DFT-HSE06 predicts that hexagonal InScO3 (indium scandium oxide) (P63/mmc, #194) has a computed lowest direct bandgap of 3.701 eV.

PBE+D3+SOC predicts that 4H-cadmium(II) iodide has a computed lowest direct bandgap of 2.166 eV. As measured, it has a smallest direct gap of 3.8 eV (at an unstated temperature, by optical reflectivity, on a single crystal).